| formula | space group | system | functional | result | expt. |
|---|---|---|---|---|---|
| 2H-MoS2 | P63/mmc | - | an independent-particle absorption spectrum (r2SCAN, shifted to HSE06's gap) | electronic permittivity by independent particles 12.11; spread of the onset of absorption between polarisations 0.68 eV; absorption coefficient at 1310 nm 0.00 per μm; birefringence at 1310 nm 0.802; refractive index at 1310 nm 3.57; computed height of the onset of absorption above the band gap 0.76 eV | electronic permittivity = 6.2 (single crystal, along c, oscillator fit to polarized infrared reflectance), size of the birefringence = 2.3 (single crystal), refractive index = 4.7 (hexagonal, at 589 nm, single value for anisotropic crystal) |
| CaZrF6 | P-1 | - | r2SCAN, of the electrons alone, at long wavelengths | refractive index 1.567; birefringence 0.036 | - |
| Fr4CdP2 | Pnnm | - | r2SCAN+rVV10 | net magnetic moment 0.00 μB/atom | - |
| ZnCu2SiTe4 | Amm2, no. 38 | - | r2SCAN+rVV10 | volume 26.3 Å³/atom | - |
| AlCsCl4 | I4_1/a, no. 88 | - | time-dependent LDA | main peak of electron energy loss by TDDFT 20.6 eV | - |
| Ga2BeO4 | I-42d, no. 122 | - | r²SCAN | hole mass in the heaviest direction 4.91 mₑ; holes' distance to the next band at their edge 0.05 eV; electrons' least distance to the next band, among the states near their edge 2.93 eV; holes' least distance to the next band, among the states near their edge 0.00 eV | - |
| LiBiTe2 | Pmn21 | - | r2SCAN+D4 | net magnetic moment 0.00 μB/atom | - |
| Li3Au3GeSb2 | Imm2 | - | r²SCAN | volume 20.1 Å³/atom | - |
| YTlSe2 | R3m, no. 160 | - | r2SCAN+rVV10 | density-of-states mass of the electrons 1.40 mₑ; electron mass in the lightest direction 0.60 mₑ; electron mass in the heaviest direction 0.60 mₑ; electrons' distance to the next band at their edge 0.78 eV; density-of-states mass of the holes 0.34 mₑ; hole mass in the lightest direction 0.18 mₑ | - |
| Pd3SnPo | P-6m2 | - | r²SCAN | width of the hyperbolic range of photon energy 0.00 eV; chroma C* 7; lightness L* 78; redness a* 7; yellowness b* 1; least plasma energy over polarisations 5.08 eV | - |
| Pb3SnS3I2 | P3m1 | - | HSE | computed band gap 1.17 eV | - |
| IrRh3Ba2 | R-3m, no. 166 | - | r²SCAN | largest atomic moment 0.39 μB; magnetisation 0.09 T; size of the spin polarisation at Fermi level 22 %; lead of parallel spins over the best other order 5 meV per magnetic atom | - |
| ZnBaO2 | Cmcm, no. 63 | - | r²SCAN | volume 18.5 Å³/atom | ZnBaO2 (P3121): volume = 16.84 Å³/atom (diffraction) |
| Sn5Ca2Sb | P4/mmm, no. 123 | - | r2SCAN, from the optical spectrum | plasma energy of the free electrons 6.22 eV | - |
| PtI2 | C2/m | - | HSE | computed band gap 1.41 eV | - |
| Fe2P-type Pt2Ge | P-62m, no. 189 | compare: structure | RPBE | band gap in RPBE 0.00 eV | - |